Simulation summary

When layered LCO (R-3m) is calculated with r²SCANh, the formation energy per atom is -1.81 eV per atom. In experiments on it, the formation enthalpy is -678.1 kJ/mol (powder, 298 K, high-temperature oxide melt drop solution calorimetry).

When the SrNiH3(11-20) surface (P63/mmc) (spin-unpolarized) is calculated with DFT (r2SCAN), the WF is 2.82 eV.

When HfZrCu2 (P4mm) is calculated with DFT (r2SCAN), the atomic volume is 17.0 A^3/atom.

When Ca3HfSi2O9 (P21/c) is calculated with DFT (r2SCAN), the theoretical density is 4.26 g/cc, the energy relative to the most stable decomposition products is -6 meV/atom and the energy of cohesion is 6.58 eV per atom.

When ilmenite nickel(II) titanate is calculated with hybrid DFT (HSE06) (remark: with a line 83% as strong at 539 cm⁻¹), the position of the strongest IR peak (HSE06) is 306 cm-1.

We ran DFT (r2SCAN) on ScSbO4 (P21/c) (temperature: 300) and found that its c-axis lattice thermal conductivity at 300 K from the Boltzmann transport equation with r2SCAN is 23.94 W m-1 K-1.

When HfP2O7 (hafnium pyrophosphate) (P21/c) is calculated with DFT (r2SCAN), the incompressibility is 34 GPa.

When Sr3Sn2O7 (Cmc21) (wavelength: 193, thickness: 2000, diameter: 80, bias: 5, gap: G0W0, bands: semilocal) is calculated with G0W0@r²SCAN, with r²SCAN's spin-orbit correction, the computed photodiode band gap is 4.71 eV.

We ran hybrid DFT (HSE06) on Ba6Sn2NBr (I4/m) and found that its computed minimum vertical gap between the valence and conduction bands is 0.50 eV.

When Sn3GeS4 (R3) is calculated with r²SCANh, the computed band-gap energy is 2.09 eV. Experiment gives Ge0.25Sn0.75S (Pnma) a band gap of 1.27 eV (nanostructure, diffuse reflectance).

When the (10-11) surface of RbPbNb3MoO12 (R3m) is calculated with DFT (r2SCAN) (remark: may be polar), the surface energy σ is 0.70 J m⁻².

When the Nb6IrSi(201) surface (Pm-3) is calculated with DFT (r2SCAN), the WF is 4.22 eV.

When ScB2C2 (P4/mbm) (spin-orbit: if heavy) is calculated with r²SCAN with the coupling to phonons, the γ (r2SCAN, with SOC correction if any) is 3.00 mJ/(mol K²).

When Ca4RuSi (P4/nmm) is calculated with DFT (PBEsol), the total magnetic moment per atom is 0.00 μ_B/atom.

When BiReO4 (Cmcm) is calculated with DFT (r2SCAN), the shear elastic modulus is 70 GPa and the Young's modulus is 181 GPa.

When ZrIn2 (I41/amd) is calculated with r²SCAN+rVV10, the total magnetic moment per atom is 0.00 μ_B/atom.

When InAlF6 (R-3) is calculated with DFT (r2SCAN), the total magnetic moment per atom is 0.00 μ_B/atom.

When ScHfTi (Ama2) is calculated with DFT (r2SCAN), the formation energy per atom is 0.05 eV per atom.

We ran a fit to the RPA's screening (on r²SCAN's bands) on Mg3TeSe2 (Cc) and found that its screening parameter μ is 1.12 Å⁻¹.

We ran the Bethe-Salpeter equation for an X-ray absorption spectrum (on r²SCAN's bands) on CuNOF4 (Cc) and found that its BSE-calculated cross-section σ at the first peak of the oxygen K-edge NEXAFS spectrum is 9.73 Mb.

When Sr4PtAs2 (I-42d) (temperature: 300) is calculated with DFT (PBEsol), the κL in the highest-conductivity direction (BTE, PBEsol, 300 K) is 1.16 W m-1 K-1, the directionally averaged isotopically pure lattice thermal conductivity κ_lat at 300 K from the Boltzmann transport equation with the PBEsol functional is 1.01 W m-1 K-1, the proportion of heat-carrying phonon scattering caused by 4-phonon interactions at 300 K (Peierls-Boltzmann equation, DFT-PBEsol) is 11.3 %, the PBEsol BTE phonon MFP at 50% thermal conductivity accumulation at 300 K is 4.9 nm, the lattice thermal conductivity along the a axis at 300 K from the Boltzmann transport equation with the PBEsol functional is 0.94 W m-1 K-1 and the κph,b (300 K, PBEsol BTE) is 0.94 W m-1 K-1.

We ran DFT (r2SCAN) on MnF2 (manganese difluoride) (Pa-3) and found that its theoretical density is 4.32 g/cc, its energy relative to the most stable decomposition products is 11 meV/atom and its energy of cohesion is 4.54 eV per atom. Experimentally, MnF2 (P42/mnm) has a cohesive energy of 4.44 eV per atom (heats of formation). Experimentally, MnF2 (rutile, P42/mnm) has a density of 3.924 g/cm³ (293 K, X-ray).

When K2CuHgSiAs3 (Pm) is calculated with DFT (r2SCAN), the computed Kane energy parameter of the lowest vertical band-to-band transition is 0.00 eV.

We ran DFT (r2SCAN) on K3TaNb2B6O18 (Pmn21) and found that its theoretical density is 3.43 g/cc, its energy relative to the most stable decomposition products is 11 meV/atom and its energy of cohesion is 6.44 eV per atom.